Mg2HgZn2Te5 [R3m] | MACE-MPA-0 (machine-learned potential) (remark: without LO-TO splitting) | top optical phonon 259 cm-1
SnSb3 [I4/mmm] | LDA (remark: doubtful) | mean Fermi velocity 8.722 10⁵ m/s
Mg2GeO4 [C2/m], on the lattice of Mg2SnO4 | LDA (remark: doubtful: a control may not isolate what it is meant to, or may not be quite as described) | hole mass (harmonic mean over directions) 2.598 m_e
Co6NiPd [Pm], Pm order with 56% unlike pairs | SevenNet-0 (machine-learned potential) | energy relative to the Pmm2 order -4.488 meV/atom
TiVIr6 [P-6m2], at a pressure of 10 GPa | GGA-PBEsol | density of states within about 0.2 eV of the Fermi level 0.574 states/eV per atom
Sn4NO [I41md] | optB86b-vdW | density of states within about 0.4 eV of the Fermi level 0.365 states/eV per atom
TiTeSe [P-3m1] | rev-vdW-DF2 | volume 24 Å³/atom
PbSn2ZnS4 [P2/m] | PET-OMat-S (machine-learned potential) (remark: without LO-TO splitting) | top optical phonon 242 cm-1
In3GaP2Sb2 [Pm], same cell size and shape as In3GaAs2Sb2 | GGA-PBEsol | computed band gap 0.0 eV
Ca2LuRuO6 [P4/mmm] | r²SCAN | energy of formation -2.5 eV/atom
Ag2ZnSnS4 [P-42m], P-42m order with 33% unlike pairs | PET-OMat-S (machine-learned potential) | volume 24 Å³/atom
CrGaAl2 [I4/mmm] | GGA-PBEsol | computed band gap 0.0 eV
Pd2Co8Ni [C2/m] | r²SCAN | volume 12 Å³/atom
Y3IrCuNiAl3 [P-62m] | PET-OMat-S (machine-learned potential) | energy of formation -0.7 eV/atom
HfZr2Pt2NiAl3 [Imm2] | SevenNet-l3i5 (machine-learned potential) | volume 17 Å³/atom
MnCoPd2Fe8 [I4mm] | MACE-MPA-0 (machine-learned potential) | elastic constant C44 106.0 GPa | Poisson's ratio (Hill average) 0.309 | longitudinal speed of sound in a polycrystal 5.265 km/s | transverse speed of sound in a polycrystal 2.766 km/s | elastic Debye temperature 395.3 K
Sr2ZrPt3Sb4 [P-4m2], under biaxial strain of -2.4% in the (001) plane | r²SCAN (remark: doubtful) | energy relative to the unstrained cell 8.966 meV/atom
Fe8Pt6CoPd [P-1] | HSE | density of states within about 0.4 eV of the Fermi level 0.217 states/eV per atom | spin polarisation near the Fermi level -20.89 % | largest spin moment on one atom 3.574 μB
hcp Ru [P63/mmc], -1.6% biaxial strain in the (0001) plane | GGA-PBEsol | volume 13 Å³/atom; vs measured: unstrained Ru (P63/mmc): volume 13.57 Å³/atom (diffraction)
Ba5Sb2OS [P4/mmm] | r²SCAN | hole mass (harmonic mean over directions) 0.287 m_e
BaZrV2O8 [P-3m1] | HSE (remark: doubtful: it includes the strain energy of another functional's geometry) | energy of formation -3.0 eV/atom
NiTi [P31m], +1% [0001] uniaxial strain | GGA-PBEsol | mean transverse strain -0.383 %
Sc4TiAsTe2 [P2/m] | HSE (remark: not the ground state; without LO-TO splitting) | top optical phonon 262 cm-1
HfTiTa2Si8 [P2], +4.5% shear strain between [001] and [010] | rev-vdW-DF2 | density of states within about 0.4 eV of the Fermi level 0.283 states/eV per atom | energy relative to the unstrained cell 9.213 meV/atom | shear stress 4.383 GPa
SnGe2SiSe8 [P-4], -1% biaxial strain in the (100) plane | HSE | lattice constant c 9.574 Å | density 4.438 g/cm³ | mean distance to the nearest neighbour 2.338 Å | shortest distance from Ge to its first shell of neighbours 2.353 Å | longest distance from Ge to its first shell of neighbours 2.378 Å | strain normal to the (100) plane 0.522 %
Sc2MnAgC [P4/mmm] | GGA-PBEsol | energy of formation -0.4 eV/atom
PdAuSn [F-43m] | GGA-PBEsol (remark: without LO-TO splitting) | top optical phonon 165 cm-1
MnCo2Al3 [P4/mmm] | GGA-PBEsol | orbital moment of the most magnetic element 0.034 μB | Poisson's ratio (Hill average) 0.244 | longitudinal speed of sound in a polycrystal 7.266 km/s | transverse speed of sound in a polycrystal 4.230 km/s | elastic Debye temperature 616.3 K
In3Y4BN8 [P3m1], at a pressure of 5 GPa | HLE17 | mean electron mass 0.14 m_e
PtS [F-43m] | GGA-PBEsol | density of states within about 0.2 eV of the Fermi level 0.880 states/eV per atom | mean Fermi velocity 6.090 10⁵ m/s | energy relative to the P42/mmc structure 459.2 meV/atom
Mg3MnO4 [Pmmm], under biaxial strain of +0.8% in the (010) plane | r²SCAN | largest spin moment on one atom 4.286 μB | orbital moment of the most magnetic element 0.002 μB | energy relative to the unstrained cell 1.145 meV/atom | mean in-plane stress, positive in tension 2.315 GPa
Sn2NiF6 [P-3], spins antiparallel between neighbouring (0001) planes | rVV10 | volume 14 Å³/atom